When 1T-TaS2 [P-3m1] is calculated with HSE06+D3(BJ), the atomic volume is 18.0 Å³ per atom. In experiments on TaS2 (Fmm2), the volume is 35.06 Å³/atom (diffraction).

We ran DFT (PBEsol) on monoclinic Mg3ZnSeSTe2 [Pm] ((2,2) superlattice) and found that its atomic volume is 27.4 Å³ per atom.

When orthorhombic Mo2RuPtSi2 [Pmc2_1] ((1,1) superlattice) is calculated with hybrid DFT (HSE06), the atomic volume is 14.0 Å³ per atom.

We ran DFT (PBEsol) on orthorhombic MoP [Pnma] and found that its atomic volume is 14.2 Å³ per atom. Experiment gives MoP (P-6m2) a volume of 14.35 Å³/atom (diffraction).